crystal, space group, method, remark, result, expt.
RuTaGe, "P-6m2, No. 187", r2SCAN, "metallic, and in good metals electrons carry most of the heat", electronic thermal conductivity by Wiedemann Franz at 300 K 25 W/(m K); bulk over shear modulus 2.52; longitudinal sound speed 5.31 km/s; transverse sound speed 2.70 km/s; mean sound speed 3.03 km/s; Debye temperature 363 K; minimum lattice thermal conductivity 0.97 W/(m K), -
La2Ni4GeP3, P-4m2, r2SCAN, "metallic, and in good metals electrons carry most of the heat", electronic thermal conductivity by Wiedemann Franz at 300 K 16 W/(m K); bulk over shear modulus 1.92; longitudinal sound speed 5.67 km/s; transverse sound speed 3.15 km/s; mean sound speed 3.50 km/s; Debye temperature 416 K; minimum lattice thermal conductivity 1.1 W/(m K), "LaNi2P1.5Ge0.5 (alloy, I4/mmm): Debye temperature = 394 K (calorimetric, T^3 term of heat capacity)"
CuPt₂Mg₃La₃, "P-62m, No. 189", r2SCAN, "metallic, and in good metals electrons carry most of the heat", electronic thermal conductivity by Wiedemann Franz at 300 K 16 W/(m K); bulk over shear modulus 2.59; longitudinal sound speed 3.73 km/s; transverse sound speed 1.88 km/s; mean sound speed 2.11 km/s; Debye temperature 219 K; minimum lattice thermal conductivity 0.51 W/(m K), -
MoW₄Ta₃, "P4/mmm, No. 123", r2SCAN, "metallic, and in good metals electrons carry most of the heat", electronic thermal conductivity by Wiedemann Franz at 300 K 150 W/(m K); bulk over shear modulus 2.57; longitudinal sound speed 4.87 km/s; transverse sound speed 2.47 km/s; mean sound speed 2.76 km/s; Debye temperature 323 K; minimum lattice thermal conductivity 0.84 W/(m K), -
ZnCaSi, "P6₃/mmc, No. 194", r2SCAN, "metallic, and in good metals electrons carry most of the heat", electronic thermal conductivity by Wiedemann Franz at 300 K 9.2 W/(m K); bulk over shear modulus 1.23; longitudinal sound speed 5.98 km/s; transverse sound speed 3.73 km/s; mean sound speed 4.11 km/s; Debye temperature 444 K; minimum lattice thermal conductivity 0.98 W/(m K), -
CoDyC₂, "Amm2, No. 38", r2SCAN, "metallic, and in good metals electrons carry most of the heat", electronic thermal conductivity by Wiedemann Franz at 300 K 13 W/(m K); bulk over shear modulus 1.75; longitudinal sound speed 6.13 km/s; transverse sound speed 3.49 km/s; mean sound speed 3.88 km/s; Debye temperature 507 K; minimum lattice thermal conductivity 1.4 W/(m K), -
Al₈NiSc₂, "P4/mmm, No. 123", r2SCAN, "metallic, and in good metals electrons carry most of the heat", electronic thermal conductivity by Wiedemann Franz at 300 K 75 W/(m K); bulk over shear modulus 1.30; longitudinal sound speed 7.82 km/s; transverse sound speed 4.82 km/s; mean sound speed 5.32 km/s; Debye temperature 623 K; minimum lattice thermal conductivity 1.5 W/(m K), -
Mo₃Nb₂Ta, "P4/mmm, No. 123", r2SCAN, "metallic, and in good metals electrons carry most of the heat", electronic thermal conductivity by Wiedemann Franz at 300 K 150 W/(m K); bulk over shear modulus 2.97; longitudinal sound speed 5.55 km/s; transverse sound speed 2.68 km/s; mean sound speed 3.01 km/s; Debye temperature 351 K; minimum lattice thermal conductivity 0.93 W/(m K), -
InHfCu₂, "Fm-3m, No. 225", r2SCAN, "metallic, and in good metals electrons carry most of the heat", electronic thermal conductivity by Wiedemann Franz at 300 K 58 W/(m K); bulk over shear modulus 2.41; longitudinal sound speed 4.41 km/s; transverse sound speed 2.28 km/s; mean sound speed 2.55 km/s; Debye temperature 301 K; minimum lattice thermal conductivity 0.79 W/(m K), -
Bi₃In₅, "I4/mcm, No. 140", r²SCAN+rVV10, "metallic, and in good metals electrons carry most of the heat", electronic thermal conductivity by Wiedemann Franz at 300 K (PBEsol + spin-orbit coupling) 4.5 W/(m K); bulk over shear modulus 6.17; longitudinal sound speed 2.56 km/s; transverse sound speed 0.94 km/s; mean sound speed 1.06 km/s; Debye temperature 104 K; minimum lattice thermal conductivity 0.27 W/(m K), -
Ti3SiC, Cmcm, r2SCAN, "metallic, and in good metals electrons carry most of the heat", electronic thermal conductivity by Wiedemann Franz at 300 K 26 W/(m K); bulk over shear modulus 1.53; longitudinal sound speed 8.49 km/s; transverse sound speed 5.02 km/s; mean sound speed 5.56 km/s; Debye temperature 695 K; minimum lattice thermal conductivity 1.8 W/(m K), -
PdMg₂La, "Cmcm, No. 63", r2SCAN, "metallic, and in good metals electrons carry most of the heat", electronic thermal conductivity by Wiedemann Franz at 300 K 17 W/(m K); bulk over shear modulus 2.26; longitudinal sound speed 4.18 km/s; transverse sound speed 2.20 km/s; mean sound speed 2.46 km/s; Debye temperature 255 K; minimum lattice thermal conductivity 0.58 W/(m K), -
PtRu₅, "P-62m, No. 189", r2SCAN, "metallic, and in good metals electrons carry most of the heat", electronic thermal conductivity by Wiedemann Franz at 300 K 43 W/(m K); bulk over shear modulus 1.89; longitudinal sound speed 6.32 km/s; transverse sound speed 3.52 km/s; mean sound speed 3.92 km/s; Debye temperature 487 K; minimum lattice thermal conductivity 1.3 W/(m K), -
SnHgCa, "P6₃mc, No. 186", r2SCAN, "metallic, and in good metals electrons carry most of the heat", electronic thermal conductivity by Wiedemann Franz at 300 K 11 W/(m K); bulk over shear modulus 1.63; longitudinal sound speed 3.46 km/s; transverse sound speed 2.01 km/s; mean sound speed 2.23 km/s; Debye temperature 223 K; minimum lattice thermal conductivity 0.47 W/(m K), -
Al₅Zn₃Sr₂, "P-4m2, No. 115", r2SCAN, "metallic, and in good metals electrons carry most of the heat", electronic thermal conductivity by Wiedemann Franz at 300 K 40 W/(m K); bulk over shear modulus 1.63; longitudinal sound speed 5.18 km/s; transverse sound speed 3.01 km/s; mean sound speed 3.34 km/s; Debye temperature 360 K; minimum lattice thermal conductivity 0.82 W/(m K), -
Nb₃S₄, "P6₃/m, No. 176", r2SCAN, "metallic, and in good metals electrons carry most of the heat", electronic thermal conductivity by Wiedemann Franz at 300 K 1.9 W/(m K); bulk over shear modulus 1.77; longitudinal sound speed 5.78 km/s; transverse sound speed 3.28 km/s; mean sound speed 3.65 km/s; Debye temperature 404 K; minimum lattice thermal conductivity 0.95 W/(m K), -